Simulation summary

post-perovskite CaPtO3
functional: r²SCAN0
unit-cell edge length a: 3.101 angstrom
unit-cell parameter b: 9.883 angstrom
c: 7.286 angstrom
observed: a = 3.126, b = 9.92, c = 7.351 Å (on the paper's own axes)

orthorhombic perovskite LaGaO3
functional: HSEsol
remark: of the electrons alone, at long wavelengths
index of refraction: 2.09
double refraction: 0.0320

α-Sn in Fd-3m
functional: r²SCANh
remark: without LO-TO splitting
ω_max(Γ): 195 cm^-1
observed: Sn (alpha-Sn, diamond structure, Fd-3m): highest zone-centre phonon 197 cm⁻¹ (film, Raman spectroscopy)

MgO in Fm-3m
functional: BEEF-vdW
unit-cell edge length a: 4.275 angstrom
observed: a = 4.2 Å (periclase, fully sintered)

minium (Pb3O4)
functional: r²SCAN+D3
cell volume per atom: 18 Å³/atom
observed: volume 18.20 Å³/atom (293 K, diffraction)

Yb2Ni12P7 in P-6
functional: revPBE+D3
spin magnetic moment μ_S on the nickel atom: 0.00 Bohr magnetons

K2PdSe10 in Pbam
functional: HSE06
calculated direct band gap: 1.84 eV

RbSc(SeO3)2 in P63mc
functional: B3LYP
cell volume per atom: 18 Å³/atom
observed: volume 16.57 Å³/atom (298 K, diffraction)

CsBa2SnS4Cl in P21/c, on the r2SCAN+rVV10 structure
functional: mBJ
calculated band gap: 3.4 eV
observed: CsBa2SnS4Cl (α, monoclinic): band gap 2.6 eV

Ca10Ge16B6O51 in Pba2
functional: PBEsol
enthalpy of formation: -2.3 eV atom⁻¹

yttrium aluminum garnet (Y3Al5O12)
functional: PBE+D3
unit-cell edge length a: 12.030 angstrom
observed: a = 12 Å (cubic)

6H-B Ba3NiSb2O9
functional: BLYP
unit-cell edge length a: 5.948 angstrom
c: 14.709 angstrom
observed: a = 5.837, c = 14.392 Å (diffraction)

Lu5Si3 in P63/mcm
functional: SCAN
unit-cell edge length a: 8.149 angstrom
c: 6.086 angstrom
observed: a = 8.2, c = 6.142 Å (diffraction)

pyrite-type NiSe2 in Pa-3
functional: r²SCAN-L
unit-cell edge length a: 5.953 angstrom
observed: a = 5.96 Å (pyrite)

BaHo2ZnO5 in Pnma, on the r2SCAN+rVV10 structure
functional: r2SCAN
remark: of the electrons alone, at long wavelengths
index of refraction: 2.05
double refraction: 0.0202

orthorhombic Ta3N5
functional: RPBE
remark: without LO-TO splitting
ω_max(Γ): 851 cm^-1
observed: Ta3N5 (orthorhombic Ta3N5, Cmcm): highest zone-centre phonon 910 cm⁻¹ (film, 300 K, Raman spectroscopy)